## MoVS₂Se₂ [P3m1], under 2 GPa
HSE12s results
calculated band gap: 0.00 eV

## ordered In₀.₇₅Ga₀.₂₅Se₀.₇₅S₀.₂₅ [R3m], under 1 GPa
r²SCAN+D3(BJ) results
calculated band gap: 0.90 eV

## Sn2Si3Ge3 [Pm]
HSE06 hybrid DFT results
remark: doubtful
calculated band gap: 0.27 eV

## SrAg₂Se₂ [P3̄m1]
DD-r²SCANH results
calculated band gap: 1.79 eV

## Cu₂HfBr₆ [R3̄]
RS-DDH results
calculated band gap: 3.42 eV

## ordered BaMgSe₁.₅S₀.₅ [Pmm2]
HSE06 hybrid DFT results
calculated band gap: 2.89 eV

## Cu2Al3 [I4/mmm]
HISS results
calculated band gap: 0.00 eV

## Mg2Sn2GeO8 [C2]
DFT (PBEsol) results
calculated band gap: 2.51 eV

## Ag2SiSe3 [Cmc21]
DD-r²SCANH results
calculated band gap: 1.71 eV

## Y2VBiO8 [I-4m2]
r²SCAN+D3(BJ)-ATM results
calculated band gap: 2.25 eV

## Mg2Si [Fm-3m], at 1.5 GPa
revTPSS results
remark: doubtful: the gap is so narrow that the bands may be crossed or inverted
calculated band gap: 0.05 eV
experiment: Mg2Si (Fm-3m) at ambient pressure: band gap = 0.77 eV (extrapolated to 0 K)

## Ba₂Bi₂O₂S₃ [C2/m]
HSE12s results
calculated band gap: 2.24 eV

## BaRh₂GeAs [I4mm]
HSE06 hybrid DFT results
calculated band gap: 0.00 eV

## TiSe₂Cl₂ [P1̄]
HISS+SOC results
calculated band gap: 2.20 eV

## Y₃PtAg₂ [P4/mmm]
r2SCAN meta-GGA results
calculated band gap: 0.00 eV

## Zr2RuIn [P4/mmm], on the lattice of Zr2FeIn
HISS results
remark: doubtful: it relaxed to a cell whose proportions differ from the given one's by over 8%
calculated band gap: 0.00 eV

## Hf₃Ag₂AuZn₆ [Immm]
WC results
calculated band gap: 0.00 eV

## LiBa₂AgAs₂ [P6̄m2]
HSE06 hybrid DFT results
calculated band gap: 1.10 eV

## AgNiSb₂ [P3̄m1]
r²SCAN+rVV10 results
calculated band gap: 0.00 eV

## ScInTe₃ [Cmc2₁]
HSE06+D3(BJ) results
calculated band gap: 1.00 eV

## SnTiSi₂O₇ [C2], with the lattice vectors of SnZrSi₂O₇
LC-ωPBE results
calculated band gap: 7.81 eV

## ScKTe2 [P-3m1], on the lattice of ScAgTe2
evGW@r²SCAN results
calculated band gap: 2.15 eV

## rhombohedral KNbO3 [R3m], +1% biaxial strain in the (11-20) plane
r²SCAN+D3(BJ) results
calculated band gap: 2.69 eV

## In3GaAs4 [P-4m2], +1.5% biaxial strain in the (110) plane, other dimensions held
r2SCAN meta-GGA results
calculated band gap: 0.00 eV
experiment: unstrained In0.75Ga0.25As (alloy, F-43m): band gap = 0.57 eV (12 K, band-to-band photoluminescence peak)